Computed values

Calculations on Sr substituting for Y (next to 12 Y) in CaY3 in P-6m2 (1 in 27) with hybrid DFT (HSE06) yield a density of states within about 0.4 eV of the Fermi level of 1.319 states/eV per atom.
Calculations on AlCu4Ca2Ge3 in #115 with HSE12s yield a density of states within about 0.4 eV of the Fermi level of 0.332 states/eV per atom.
Calculations on S substituting for Br (S(Br)) in Ag3Br2Cl2 in #2 (1 out of 10) with DFT-PBEsol yield a density of states within about 0.4 eV of the Fermi level of 0.438 states/eV per atom.
Calculations on Cu substituting for Ni (Cu(Ni)) in BiNiTe in #31 (1 out of 8) with optB86b-vdW yield a density of states within about 0.4 eV of the Fermi level of 0.511 states/eV per atom.
Calculations on Cl substituting for S (Cl(S)) in WNbSSe3 in #31 (1 out of 4) with DFT (LDA) yield a density of states within about 0.4 eV of the Fermi level of 0.397 states/eV per atom.
Calculations on SnAuMg4 in #166 with DFT-PBEsol yield a density of states within about 0.4 eV of the Fermi level of 0.376 states/eV per atom.
Calculations on O substituting for B in NiB in Cmcm (8.33% O) with rMS-RPBEl yield a density of states within about 0.4 eV of the Fermi level of 0.366 states/eV per atom.
With DFT-PBEsol, we obtain for Mg substituting for In (Mg(In)) (7-fold site) in In4Pt3 in #166 (1 out of 16) a density of states within about 0.4 eV of the Fermi level of 0.407 states/eV per atom.
Calculations on a neutral Sc interstitial (Sc(i)) in BiSn3Sc2 in #141 (24 atoms per supercell) with hybrid DFT (HSE06) yield a density of states within about 0.4 eV of the Fermi level of 0.399 states/eV per atom.
Calculations on Bi substituting for Sn (site 2 of 4) in Sn2S3Te in Pm (1 in 8) with r²SCAN+D3(BJ) yield a density of states within about 0.4 eV of the Fermi level of 0.192 states/eV per atom.
Calculations on Ti3Zr2Ge4 in #14 with SOGGA yield a density of states within about 0.4 eV of the Fermi level of 0.627 states/eV per atom.
In the lab, MnAlGe (P4/nmm) shows an ordered moment of 1.4 μB (powder, for Mn, neutron diffraction). With rVV10, we obtain for Cu2Sb-type manganese aluminum germanide in #129 a density of states within about 0.4 eV of the Fermi level of 0.491 states/eV per atom, a spin polarisation near the Fermi level of -19.89 % and a largest spin moment on one atom of 2.011 μB.
With MS-B86bl, we obtain for Pb substituting for In (Pb(In)) in InRuMg2 in #194 (1 out of 8) a density of states within about 0.4 eV of the Fermi level of 0.549 states/eV per atom.
Calculations on NiPt4Ba2Ge3 in #115 with TASK yield a density of states within about 0.4 eV of the Fermi level of 0.672 states/eV per atom.
With DFT-PBEsol, we obtain for AlGaNbTi in #47 a density of states within about 0.4 eV of the Fermi level of 0.557 states/eV per atom.
Calculations on a neutral C interstitial (C(i)) in Ga2Hf8C3N3 in #164 (48 atoms per supercell) with vdW-DF3-opt2 yield a density of states within about 0.4 eV of the Fermi level of 0.289 states/eV per atom.
With OFR2, we obtain for a neutral interstitial H atom (H(i)) in Ga2Cu3Sc in #194 (36 atoms per supercell) a density of states within about 0.4 eV of the Fermi level of 0.345 states/eV per atom.
With hybrid DFT (HSE06), we obtain for a neutral missing Ni atom (v(Ni)) (site 3 of 3) in trinickel silicide (Ni3Si) in #139 (32 atoms per supercell) a density of states within about 0.4 eV of the Fermi level of 0.519 states/eV per atom.
Calculations on a neutral Ag antisite on the Pt site (Ag(Pt)) (next to 2 Ag, 2 Hf and 8 Pt) in AgPt6Hf in #123 (32 atoms per supercell) with DFT (r2SCAN) yield a density of states within about 0.4 eV of the Fermi level of 0.702 states/eV per atom.
Calculations on Co substituting for vanadium (Co(V)) in V2MgO4 in #141 (1 out of 8) with DFT-PBEsol yield a density of states within about 0.4 eV of the Fermi level of 0.671 states/eV per atom, a spin polarisation near the Fermi level of -13.71 %, a net spin moment of the cell of 1.197 μB and a largest spin moment on one atom of 2.331 μB.
With hybrid DFT (HSE06), we obtain for a neutral missing Sc atom (v(Sc)) in ScY2LaP4 in #10 (32 atoms per supercell) a density of states within about 0.4 eV of the Fermi level of 0.279 states/eV per atom.
With SOGGA, we obtain for Sr2Au in Pnnm a density of states within about 0.4 eV of the Fermi level of 0.646 states/eV per atom.
Calculations on a neutral Ge antisite on the Ca site (Ge(Ca)) (8-fold site) in Ag3Ca4Ge in #166 (32 atoms per supercell) with hybrid DFT (HSE06) yield a density of states within about 0.4 eV of the Fermi level of 0.322 states/eV per atom.
Calculations on Cu3Ag17 in #1 with OFR2 (remark: doubtful) yield a density of states within about 0.4 eV of the Fermi level of 0.249 states/eV per atom.